Calculated properties

Sr2Mn2OS2F2 [I4/mmm] by DFT (r2SCAN) → lowest optical phonon frequency at Γ (imaginary shown as negative) 62.80 cm-1
Hf4InAl [P-6m2], in the Sc4InAl lattice by DFT-PBEsol → intrinsic resistivity at 300 K 66.4 μΩ·cm
InAsS [P2_1/m], ε_[100] = +1.6%, uniaxial by r²SCAN+SOC → energy relative to the unstrained structure -0.188 meV atom⁻¹, uniaxial stress (tension positive) 0.046 GPa
KCuCl2 [R-3m], under biaxial strain of +1% in the (0001) plane by DFT (r2SCAN) → cell length a 4.821 Å, c lattice constant 21.32 Å, mass density 2.015 g cm⁻³, average nearest-neighbor distance 2.355 Å, shortest Cu–X distance (X in the first shell) 2.092 Å, longest Cu–neighbour distance in the first coordination sphere 2.092 Å
AlNbO4 [F-43m], in the GaNbO4 lattice by DFT-PBEsol → calculated Eg (direct) 4.984 eV
CdMgZnSSe2 [Cc], +1.5% uniaxial strain along [010] by DFT (r2SCAN) → static dielectric constant ε0 8.5
rhombohedral LaCuO3, ε_[0001] = -1.2%, uniaxial by mBEEF → density of states N(E) averaged over approximately EF ± 0.2 eV 0.258 states/eV per atom, energy relative to the unstrained structure 1.444 meV atom⁻¹, uniaxial stress (tension positive) -2.831 GPa
Pb5C2Ge2Sn [R3m] by DFT (r2SCAN) → cell volume per atom 25.7 Å^3/atom
SiSe2 [P6_322] by DFT (r2SCAN) (remark: without LO-TO splitting) → maximum zone-center phonon frequency (no LO-TO splitting) 441 cm-1; vs observed: SiSe2 (bulk chain structure of edge-sharing tetrahedra, Ibam): highest zone-centre phonon = 515 cm⁻¹ (Raman)
B4P3Sb [Amm2] by PET-OMat-S (machine-learned potential) → cell volume per atom 13.3 Å^3/atom
CoCuAl2 [Pmc21] by DFT-PBEsol → bulk elastic modulus 145 GPa
CoPt5 [P4/mmm] by hybrid DFT (HSE06) (remark: without LO-TO splitting) → maximum zone-center phonon frequency (no LO-TO splitting) 231 cm-1
GaVO4 [P2/c] by DFT-PBEsol (remark: doubtful) → orientationally averaged effective hole mass (harmonic average) 1.028 mₑ
In3Al2P2As3 [R3m] by DFT (r2SCAN) → cell volume per atom 25.1 Å^3/atom
Zr2Cu3 [P4/nmm] by r²SCAN+SOC → density of states N(E) averaged over approximately EF ± 0.2 eV 0.555 states/eV per atom
CdGa4Sb4Se [R3m] by hybrid DFT (HSE06) → calculated E_gap 0.71 eV
W2Al [I4/mmm], on the lattice of V2Al by DFT (r2SCAN) → density of states N(E) averaged over approximately EF ± 0.2 eV 0.775 states/eV per atom, average Fermi velocity 3.606 10⁵ m/s
CaAlGa2 [Cmcm] by DFT-PBEsol (remark: without LO-TO splitting) → maximum zone-center phonon frequency (no LO-TO splitting) 281 cm-1
Ga2Al3P5 [Imm2] by DFT (r2SCAN) → vt (polycrystal) 4.220 km/s, θD from elastic constants 510.4 K
In2Al3N5 [I-4m2] by r²SCAN0 → calculated Eg (direct) 3.252 eV
GeSi2 [P-3m1], under biaxial strain of +1% in the (0001) plane, other dimensions fixed by hybrid DFT (HSE06) → calculated Eg (direct) 1.719 eV
AlSnSe3 [P-31m] by DFT (LDA) → lowest optical phonon frequency at Γ (imaginary shown as negative) 39.89 cm-1
SnSi7 [P-4m2], under biaxial strain of +1.2% in the (001) plane by GFN1-xTB (tight binding) → energy relative to the unstrained structure 2.305 meV atom⁻¹, average in-plane stress (σxx + σyy)/2 (tensile > 0) 1.342 GPa
WMo2STe5 [Cm] by rVV10 → bulk elastic modulus 40 GPa
MnCuPt8 [P4/m] by DFT-PBEsol (remark: not the ground state) → formation energy -0.13 eV atom⁻¹
NaRbO2 [Imm2] by MACE-MPA-0 (machine-learned potential) (remark: without LO-TO splitting) → maximum zone-center phonon frequency (no LO-TO splitting) 805 cm-1
VMoGe4 [Cmmm] by DFT (r2SCAN) → density of states N(E) averaged over approximately EF ± 0.2 eV 0.389 states/eV per atom, direction-averaged ωp 3.617 eV, mean ρ0 × λ over crystal directions 16.92 10⁻¹⁶ Ω m²
Hg2MoWO8 [C2] by DFT (r2SCAN) (remark: doubtful: two programs disagree under PBEsol) → cell length a 11.33 Å
Ag3CuAu2Sn2 [Amm2], in the Ag3CuNi2Sn2 lattice by rev-vdW-DF2 → calculated E_gap 0.00 eV
TcPd2PtO6 [Cmmm] by DFT-PBEsol → θD from elastic constants 300.4 K
Sc2YAl2N5 [R3m], under biaxial strain of +3% in the (0001) plane by SOGGA (remark: without LO-TO splitting) → maximum zone-center phonon frequency (no LO-TO splitting) 658 cm-1
Mg2Cd4SeS3Te2 [P1] by DFT (r2SCAN) → formation energy -0.93 eV atom⁻¹